Simulation summary

TPSS gives the Ag-Cu compound Ag₃Cu [P4/mmm] a volume per atom of 15.7 A^3/atom.

PBEsol predicts that the Ru-Co compound Ru₂Co [P-62m] has a volume per atom of 12.3 A^3/atom.

PET-OMAD-S (machine-learned potential) predicts that In₂TaNbO₈ (indium tantalum niobium oxide) [P2] (-1.5% equibiaxial strain in (010)) has a volume per atom of 11.9 A^3/atom.

vdW-DF-cx predicts that Ga4As3Bi [Amm2] has a volume per atom of 25.8 A^3/atom.

WC gives Li₂AlF₅ (lithium aluminum fluoride) [P4/mmm] a volume per atom of 12.5 A^3/atom.

CHGNet 0.3.0 (machine-learned potential) predicts that the Pd-Cd compound PdCd [P4/mmm] (remark: doubtful: it relaxed to a cell whose proportions differ from the given one's by over 8%) has a volume per atom of 17.7 A^3/atom. Experiment gives it a volume of 16.64 Å³/atom (diffraction).

PBEsol gives monoclinic gallium oxide (-2% strain applied along the [010] axis) a volume per atom of 10.5 A^3/atom. In the lab, unstrained Ga2O3 (C2/m) shows a volume of 10.44 Å³/atom (273 K, diffraction).

PBEsol gives Be₂SnGeP₄ [I-4] (-0.5% equibiaxial strain in (001)) a volume per atom of 18.3 A^3/atom.

PET-OMat-S (machine-learned potential) gives the Ta-Fe-Mo-Ni compound Ta₂FeMo₂Ni [C2/m] a volume per atom of 15.0 A^3/atom.

PBEsol predicts that Ti₃HfCN₃ [P4/mmm] has a volume per atom of 10.1 A^3/atom.

PBEsol+D3(BJ) gives AuCu5Al2 [I4/mmm] a volume per atom of 12.3 A^3/atom.

SCAN+rVV10 gives CaAl₂SiGeO₈ [P3] a volume per atom of 13.1 A^3/atom.

LDA gives SrCaTiPtO₆ [I-4] a volume per atom of 11.3 A^3/atom.

r2SCAN+rVV10 predicts that Sc₃ZnO (scandium zinc oxide) [Pm-3m] has a volume per atom of 16.3 A^3/atom.

PET-OMat-S (machine-learned potential) gives BaMg₂S₃ (barium magnesium sulfide) [Immm] a volume per atom of 23.5 A^3/atom.

MACE-MPA-0 (machine-learned potential) predicts that pyrite-type tin dioxide [Pa-3] has a volume per atom of 11.4 A^3/atom. In the lab, SnO2 (P42/mnm) shows a volume of 11.92 Å³/atom (diffraction).

r2SCAN-L gives the Co-Ni-Al-In compound Co₄Ni₂AlIn₅ [I4/mmm] a volume per atom of 14.5 A^3/atom.

PET-MAD-S 1.6 (machine-learned potential) predicts that Cs2NaInCl6 [Fm-3m] has a volume per atom of 29.4 A^3/atom.

r2SCAN+D3(BJ)-ATM predicts that Ti₂VC₂Si [P-6m2] has a volume per atom of 11.3 A^3/atom.

PBEsol gives Ca₄Cu₄SbAs₃ [I4mm] a volume per atom of 19.7 A^3/atom.

rev-vdW-DF2 predicts that SbSeCl [R3m] has a volume per atom of 28.4 A^3/atom.

HSE06 predicts that the Ti-Pd compound Ti₃Pd [Cmcm] has a volume per atom of 16.4 A^3/atom.

Stillinger-Weber (force field) gives ordered ZnSe₀.₇₅Te₀.₂₅ [Cm] a volume per atom of 24.3 A^3/atom.

r2SCAN gives BaCuInSi₂ (barium copper indium silicide) [I-4m2] a volume per atom of 21.7 A^3/atom.

r2SCAN+D4 gives In₃AlP₂As₂ [R3m] a volume per atom of 25.4 A^3/atom.

PBEsol gives KLaTe₂ (potassium lanthanum telluride) [R-3m] a volume per atom of 37.6 A^3/atom. Experiment gives it a volume of 38.36 Å³/atom (diffraction).

PET-MAD-S 1.6 (machine-learned potential) predicts that Ti₂NbC₂Si [P-6m2] has a volume per atom of 12.4 A^3/atom.

PET-OMat-S (machine-learned potential) predicts that ordered ZnS₀.₂₅Se₀.₇₅ [I-42m] has a volume per atom of 22.7 A^3/atom.

HSE06 gives WC-type NbN [P-6m2] a volume per atom of 10.7 A^3/atom. When it is measured, the volume is 10.44 Å³/atom (diffraction).

PET-OMat-S+D3(BJ) (machine-learned potential) gives MgP₂ (magnesium phosphide) [Pna2₁] a volume per atom of 22.5 A^3/atom.

r2SCAN predicts that Ca₂AlN₄ (calcium aluminum nitride) [I4/mmm] has a volume per atom of 12.5 A^3/atom.

LDA predicts that the Cu-In-Sn compound CuInSn [F-43m] has a volume per atom of 20.2 A^3/atom.